crystal	space group	system	theory	remark	atomic volume [Å³ per atom]	measured
Ti$_{2}$SnBa$_{3}$O$_{9}$	P4/mmm	-	WC	-	13.2	-
Ti$_{3}$TaSe$_{8}$	P$\bar{3}$m1	-	GFN1-xTB (tight binding)	doubtful: it relaxed to a cell whose proportions differ from the given one's by over 8%	19.0	-
Bi	Pmma	-	PET-MAD-S 1.6 (machine-learned potential)	doubtful	34.5	Bi (R-3m): volume = 35.38 Å³/atom (diffraction)
TiScLa$_{2}$O$_{6}$	P4/mmm	-	DFT (LDA)	-	12.2	-
GaAlAsSb	Pmm2	-	DFT-PBE	-	27.0	-
Pd$_{5}$La	P6/mmm	-	DFT-PBE	-	18.8	volume = 17.97 Å³/atom (diffraction)
SnSSe	P3m1	-	r2SCAN+D3(BJ)	-	24.6	-
ordered Al$_{0.5}$Ga$_{0.5}$As$_{0.5}$P$_{0.5}$	Pmm2	-	PET-OMAD-S (machine-learned potential)	-	21.5	-
HfTa2WC4	R3m	-	DFT-PBEsol	-	11.0	-
pre-perovskite lead titanate	-	+0.75% biaxial strain in the (001) plane	DFT-PBE	-	15.5	unstrained PbTiO3 (I4/m): volume = 14.65 Å³/atom (293 K, diffraction)
Ta5P6	P63/mcm	-	DFT-PBEsol	-	16.3	-
AlB$_{3}$P$_{4}$	Imm2	-	GFN1-xTB (tight binding)	-	17.1	-
ZrWGe	Ima2	-	RPBE	-	18.0	-
ReVMo$_{2}$S$_{8}$	P$\bar{6}$m2	+2% biaxial strain in the (0001) plane	PBE+D3(BJ)	-	17.5	-
SnVS$_{3}$Se	P2$_{1}$/m	+0.75% uniaxial strain along [001]	PBE+D3(BJ)	-	20.5	-
ordered MgS$_{0.5}$Se$_{0.5}$	P$\bar{4}$m2	+0.5% uniaxial strain along [110]	vdW-DF2	-	26.3	-
LaCuOSe (lanthanum copper oxyselenide)	P4/nmm	-0.8% biaxial strain in the (001) plane	r2SCAN+D3(BJ)	-	17.6	unstrained LaCuOSe (P4/nmm): volume = 18.19 Å³/atom (diffraction)
Pb$_{6}$S$_{3}$SeTe$_{2}$	P2/m	+3% biaxial strain in the (001) plane	PET-OMat-S (machine-learned potential)	-	31.1	-
wurtzite GeC	P63mc	started as wurtzite	rSCAN	-	11.9	-
HgCd$_{5}$S$_{2}$Se$_{4}$	P3m1	+0.8% biaxial strain in the (0001) plane	Stillinger-Weber (force field)	-	27.0	-
ordered Na$_{0.5}$Li$_{0.5}$Ta$_{0.5}$Nb$_{0.5}$O$_{3}$	R3	-	PET-MAD-S 1.6+D3(BJ) (machine-learned potential)	-	11.2	-
ordered Mg$_{0.5}$Zn$_{0.5}$Ga$_{2}$O$_{4}$	F$\bar{4}$3m	-	MACE-MPA-0 (machine-learned potential)	-	10.8	-
GdPt2AgZn2	Imm2	+2.4% biaxial strain in the (001) plane	DFT-PBE	-	18.1	-
Al$_{2}$Ti	Cmmm	+1% uniaxial strain along [010]	DFT-PBE	-	16.0	unstrained Al2Ti (Cmmm): volume = 16.09 Å³/atom (diffraction)